{"compound": "MnN2Se2", "space_group": "P-3m1, no. 164", "system": "+3% biaxial strain in the (0001) plane", "method": "PBEsol", "largest spin moment on one atom [μB]": 3.108}
{"compound": "CuGeF4", "space_group": "C2/c, no. 15", "system": "on the lattice of MnGeF4", "method": "HSE06", "largest spin moment on one atom [μB]": 0.822}
{"compound": "C4H12Br4CuN2", "space_group": "C2/c, no. 15", "system": "at 6 GPa", "method": "LDA", "largest spin moment on one atom [μB]": 0.392}
{"compound": "VInCsCl6", "space_group": "P312, no. 149", "system": "spins parallel", "method": "r2SCANh", "largest spin moment on one atom [μB]": 2.604}
{"compound": "Ni7Ti", "space_group": "P-6m2, no. 187", "system": "on the lattice of VNi7", "method": "HSE06", "largest spin moment on one atom [μB]": 0.995}
{"compound": "Cr2IrAsO8", "space_group": "Cmmm, no. 65", "method": "HSE06", "remark": "doubtful", "largest spin moment on one atom [μB]": 2.776}
{"compound": "RuLa2LiO6", "space_group": "C2/m, no. 12", "experiment": "RuLa2LiO6 (P21/c): ordered moment = 2.2 μB (powder, for Ru, neutron diffraction)", "method": "TASK", "largest spin moment on one atom [μB]": 2.082}
{"compound": "MnBa3O4", "space_group": "R-3c, no. 167", "method": "HSE06", "largest spin moment on one atom [μB]": 2.872}
{"compound": "MoKCs2F6", "space_group": "Fm-3m, no. 225", "method": "WC", "largest spin moment on one atom [μB]": 2.435}
{"compound": "NiSr2O4", "space_group": "I4/mmm, no. 139", "system": "spins ferromagnetic", "method": "sX-LDA", "largest spin moment on one atom [μB]": 1.491}
{"compound": "VMg5O6", "space_group": "C2/m, no. 12", "method": "LAK", "largest spin moment on one atom [μB]": 2.627}
{"compound": "V2ZnMgO6", "space_group": "Amm2, no. 38", "system": "spins parallel", "method": "PBEsol", "largest spin moment on one atom [μB]": 1.007}